Q: What does HSE06+D3(BJ) give for LiGaGe-type lithium zinc antimonide?
A: The computed E_gap is 1.05 eV.

Task: estimate the GGA-PBEsol result for TiSiC2 (space group P3m1) (-1.5% biaxial strain in the (11-20) plane, other dimensions held) (remark: doubtful: the k-points may have missed a band edge, or a crossing of bands).
Answer: electron effective mass m* 0.80 m₀

Q: What does r²SCAN give for Pt3CdO6 (space group Cmmm, orthorhombic)?
A: The ρ_calc is 11.13 g cm⁻³, the mean distance to the closest neighbouring atom is 2.036 Å, the cell parameter a is 7.243 Å, the lattice constant b is 10.22 Å, the c is 3.197 Å and the Cd-site bond length averaged over the 8 nearest neighbours is 2.406 Å.

Task: estimate the GGA-PBE result for zinc-blende beryllium selenide (space group F-43m, cubic).
Answer: volume per atom 17.4 A^3/atom

As measured, Ta (P-421m) has a volume of 18.44 Å³/atom (295 K, diffraction).
Task: estimate the LDA result for hcp tantalum.
Answer: volume per atom 17.7 A^3/atom

Q: What does PBE+U give for Sr2Cu2CrO5 (space group Immm, orthorhombic)?
A: The volume per atom is 13.1 A^3/atom.

Q: What does GGA-PBEsol give for ordered Si0.5Ge0.5 (space group P3m1, trigonal)?
A: The cell parameter a is 3.922 Å, the c is 25.73 Å, the ρ_calc is 3.904 g cm⁻³, the mean distance to the closest neighbouring atom is 2.389 Å and the smallest separation between any silicon atom and another atom is 2.342 Å.

Q: What does PBE0 give for Sr3PbTi2O9 (space group P4/mmm, tetragonal)?
A: The computed E_gap is 2.55 eV.

Task: estimate the GGA-PBEsol result for NiZnIn2 (space group P-3m1, trigonal).
Answer: ρ_calc 7.828 g cm⁻³, mean distance to the closest neighbouring atom 2.521 Å, cell parameter a 4.246 Å, c 4.805 Å and In-site bond length averaged over the 6 nearest neighbours 2.737 Å

Q: What does revPBE give for a two-dimensional (2D) nanosheet of HfSe2 (hafnium diselenide) (lattice fixed to that of HfS2)?
A: The computed E_gap is 0.00 eV.

Q: What does GGA-PBEsol give for K2WO4 (potassium tungstate) (space group C2/m, monoclinic) (at 12 GPa) (remark: doubtful)?
A: The directional harmonic mean hole mass ⟨1/mh*⟩⁻¹ is 3.617 m₀.

Q: What does GGA-PBEsol give for Na4SeSO8 (space group F222, orthorhombic)?
A: The electron effective mass m* is 0.66 m₀.

Q: What does LDA give for a two-dimensional (2D) nanosheet of ordered W0.5Mo0.5S2?
A: The IP is 6.05 eV.

Task: estimate the rev-vdW-DF2 result for ScNi6AsP3 (space group P-6m2).
Answer: volume per atom 12.4 A^3/atom

Q: What does r²SCAN give for Mo2P3F3 (space group Cmmm, orthorhombic) (at 3 GPa)?
A: The longest Mo bond length in the first coordination shell is 2.324 Å and the relative volume change is -2.686 %.

Q: What does PET-OMAD-S (machine-learned potential) give for PbCdTe2 (space group P3m1, trigonal)?
A: The elastic stiffness coefficient c11 is 38.00 GPa, the elastic stiffness coefficient c12 is 21.02 GPa, the elastic stiffness coefficient c13 is 22.61 GPa, the elastic stiffness coefficient c33 is 42.94 GPa and the elastic stiffness coefficient c44 is -13.74 GPa.

In the lab, unstrained HfS2 (P-3m1) shows a band gap of 2.0 eV (indirect).
Task: estimate the GW (G0W0@LDA) result for CdI2-type hafnium disulfide (biaxial ε∥ = +1.6%, (0001) plane).
Answer: computed E_gap 1.99 eV

Task: estimate the PBEsol+D3(BJ) result for Cd2OTe (space group P3m1, trigonal).
Answer: density of electronic states g(E) within roughly 0.2 eV on either side of the Fermi level 0.258 states/eV per atom

Q: What does GGA-PBE give for In3V3N8 (space group P-6) (-0.8% biaxial strain in the (0001) plane)?
A: The out-of-plane strain normal to (0001) is 0.491 %.

Task: estimate the PET-MAD-S 1.6 (machine-learned potential) result for MgAuF3 (space group Pm-3m).
Answer: Voigt–Reuss–Hill shear modulus 38.46 GPa, Hill Young's modulus EH 102.3 GPa, elastic stiffness coefficient c11 166.1 GPa, elastic stiffness coefficient c12 67.86 GPa, elastic stiffness coefficient c44 32.63 GPa and Poisson's ratio (Hill) 0.331

Task: estimate the GGA-PBE result for a two-dimensional (2D) nanosheet of TiSe2 (titanium diselenide) (remark: doubtful).
Answer: electron work function 5.41 eV

Q: What does GFN1-xTB (tight binding) give for rock-salt lead telluride (space group Fm-3m, cubic) ([111] axis strained uniaxially by +1.5%)?
A: The strain energy is 0.890 meV per atom and the stress along the uniaxial loading direction (positive for tension) is 0.634 GPa.

Q: What does PET-OMAD-S (machine-learned potential) give for SrMgSi (space group P4/nmm)?
A: The B0 is 42 GPa.

In experiments on unstrained Ta5N6 (P63/mcm), the volume is 10.92 Å³/atom (diffraction).
Q: What does GGA-PBEsol give for Ta5N6 (space group P63/mcm, hexagonal) (biaxial ε∥ = +2%, (0001) plane)?
A: The volume per atom is 11.2 A^3/atom.